Calculated properties

| Formula | Space group | Case | Functional | Remark | Result | experiment |
|---|---|---|---|---|---|---|
| Cu2CdSnSSe3 | Cm | - | r2SCAN+D3(BJ) | doubtful: it includes the strain energy of another functional's geometry | ΔE_f -0.5 eV/atom | - |
| SrIrNi | Imma | - | r2SCAN | - | ΔE_f -0.2 eV/atom | - |
| BaMnWO6 | P312 | - | PBEsol | without LO-TO splitting | maximum zone-center phonon frequency (no LO-TO splitting) 782 cm-1 | - |
| B2NP | Pmn2_1 | - | PBEsol | - | bulk elastic modulus 228 GPa | - |
| HfZr3Cl8 | R3m | - | HSE06+D3 | - | volume 21 Å3/atom | - |
| InAlPAs | R3m | +1% biaxial strain in the (0001) plane | MS2 | - | E(ε) − E(0) 2.322 meV/atom; average in-plane normal stress (+ tensile, − compressive) 1.527 GPa | - |
| SnSi2 | I-4m2 | - | HSE06 | - | calculated minimum direct band gap 0.852 eV | - |
| BaScGeF | P4/nmm | - | PBEsol | - | calculated band gap 0.5 eV | - |
| HfZrRuZn | I4/mmm | on the lattice of HfNbRuZn | PBEsol | - | min. optical phonon freq. at Γ (imag. as negative) 98.54 cm-1 | - |
| YAgS2 | P2/m | - | r2SCAN | - | ΔE_f -1.6 eV/atom | - |
| Al5As2Sb3 | R-3m | - | HSE12 | - | calculated band gap 0.0 eV | - |
| VZn | P2_1/m | on the lattice of VCu | PBEsol | - | calculated band gap 0.0 eV | - |
| NaLuS2 | R-3m | +3% biaxial strain in the (0001) plane | PET-MAD-S 1.6 (machine-learned potential) | - | volume 22 Å3/atom | unstrained NaLuS2 (R-3m): volume = 21.69 Å³/atom (300 K, diffraction) |
| YScAl2N4 | P4mm | - | PBEsol | - | ΔE_f -1.4 eV/atom | - |
| Ca2AgAlTe4 | I-42m | - | PET-OMAD-S (machine-learned potential) | without LO-TO splitting | maximum zone-center phonon frequency (no LO-TO splitting) 293 cm-1 | - |
| Zr6MoSn | Pm-3 | - | PBEsol | - | min. optical phonon freq. at Γ (imag. as negative) -50.25 cm-1 | - |
| TiVPd8 | P4/m | - | MS-PBEl | - | DOS within ~0.4 eV of E_F 0.883 states/eV per atom; spin polarisation near the Fermi level 10.18 %; largest local magnetic moment (spin contribution) 1.641 μ_B | - |
| LiScSn2O6 | R3 | +2.4% uniaxial strain along [0001] | PET-OMat-S (machine-learned potential) | without LO-TO splitting | maximum zone-center phonon frequency (no LO-TO splitting) 634 cm-1 | - |
| BaCaTe2 | P4/mmm | - | r2SCAN+D3(BJ) | - | one-third of the trace of the high-frequency dielectric tensor 5.694; long-wavelength index of refraction (isotropic average) 2.386 | - |
| B5N2P2As | R3m | - | r2SCAN+SOC | - | volume 10 Å3/atom | - |
| Rh3Ga | P6_3/mmc | - | r2SCAN | - | calculated band gap 0.0 eV | - |
| GaSb3Se4Te2 | R3m | -0.8% biaxial strain in the (0001) plane | r2SCAN+rVV10 | - | volume 27 Å3/atom | - |
| Zn8AgAu | P2/m | on the lattice of Ni8AgAu | PBEsol | - | min. optical phonon freq. at Γ (imag. as negative) 63.91 cm-1 | - |
| Mg4ZnO5 | I4/m | +0.5% biaxial strain in the (100) plane | LDA | - | volume 9 Å3/atom | - |